Simulation summary

Crystal & Symmetry & Case & Theory & Remark & Result & experimental value \\
\hline
monoclinic CdSbS2Br & No. 12 & +3% uniaxial deformation along [100], cell otherwise fixed & DFT (PBEsol) & - & energy relative to the unstrained cell 3.446 meV/atom; uniaxial stress, positive in tension 1.485 GPa & - \\
trigonal Pb3SSeTe & No. 156 & - & r²SCAN+rVV10 & - & bulk modulus 52 GPa & - \\
cubic AuIn5S8 & No. 216 & constrained to the AgIn5S8 lattice & DFT (PBE) & doubtful & density of states within about 0.4 eV of the Fermi level 0.051 states/eV per atom & - \\
tetragonal Mn2TlS2 & No. 139 & - & rev-vdW-DF2 & - & formation energy -0.49 eV/atom & - \\
NiAs-type manganese monoantimonide & - & biaxial ε∥ = -2%, (0001) plane & DFT (PBE) & - & net magnetic moment 1.54 μB/atom & unstrained MnSb (P63/mmc): saturation moment per atom 1.75 μB \\
Li2La & Fd-3m & - & r2SCAN meta-GGA & - & density of states within about 0.2 eV of the Fermi level 1.234 states/eV per atom & - \\
Pd & Fm-3m & at 20 GPa & PET-OMat-S (machine-learned potential) & - & volume 13.9 Å³/atom & Pd (Fm-3m) at ambient pressure: volume 14.71 Å³/atom (diffraction) \\
monoclinic Hf2TiGeO8 & No. 8 & - & r²SCAN+rVV10 & - & computed band gap 3.46 eV & - \\
monoclinic GeSi3 & No. 5 & - & Tersoff (force field) & - & volume 22.0 Å³/atom & - \\
trigonal Hf2ZrO6 & No. 164 & constrained to the Hf2TiO6 lattice & DFT (PBE) & - & computed band gap 3.75 eV & - \\
Ti & Fm-3m & - & DFT (PBE) & - & density of states within about 0.2 eV of the Fermi level 1.718 states/eV per atom; mean Fermi velocity 3.392 10⁵ m/s & - \\
trigonal Cd2HgZnTe4 & No. 156 & ordered, space group P3m1, 30% unlike pairs & SevenNet-l3i5 (machine-learned potential) & - & bulk modulus 36 GPa & - \\
ScSbSeTe2 & - & isolated sheet, uniaxial strain of +1% parallel to the shortest primitive vector, no Poisson relaxation & DFT (PBE) & doubtful & electron affinity 5.02 eV & - \\
trigonal Cu2GaAlO4 & No. 164 & - & DFT-LDA & - & volume 10.2 Å³/atom & - \\
In2CrMnO6 & P21/c & - & PBE+U & - & lattice constant a 5.163 Å; lattice constant b 5.372 Å; lattice constant c 9.568 Å; β of the conventional cell 121.0 ° & - \\
rhombohedral caesium hexafluorobismuthate & No. 148 & - & DFT (PBE) & - & static dielectric constant 5.9 & - \\
GaAlN2 & R3m & - & HSE06@PBE & - & computed band gap 4.03 eV & - \\
NaCl-type scandium monosulphide & - & +1.5% equibiaxial strain in (110), other strain components zero & DFT (PBEsol) & - & lowest optical phonon at the zone centre (negative if imaginary) 295.4 cm⁻¹ & - \\
W2Mo2Se3Te5 & P3m1 & -2% uniaxial strain along [0001] & GLLB-SC & - & mean electron effective mass 0.44 m_e & - \\
cubic bismuth(III) fluoride & No. 225 & - & DFT (PBE) & - & hole mass (harmonic mean over directions) 1.920 m_e & - \\
monoclinic Sc3InAl2N6 & No. 8 & +1.5% equibiaxial strain in (001), other strain components zero & SevenNet-l3i5 (machine-learned potential) & - & energy relative to the unstrained cell 6.925 meV/atom; mean in-plane stress, positive in tension 6.660 GPa & - \\
R8 elemental tin & No. 148 & - & r²SCAN+SOC & doubtful: it includes the strain energy of another functional's geometry & energy relative to the diamond structure 109.8 meV/atom & - \\
tetragonal BaSrHfTiO6 & No. 123 & - & MACE-MPA-0+D3(BJ) (machine-learned potential) & - & volume 13.4 Å³/atom & - \\
orthorhombic YScAlN3 & No. 44 & pressurized to 4 GPa & DFT (PBE) & doubtful & mean electron effective mass 0.29 m_e & - \\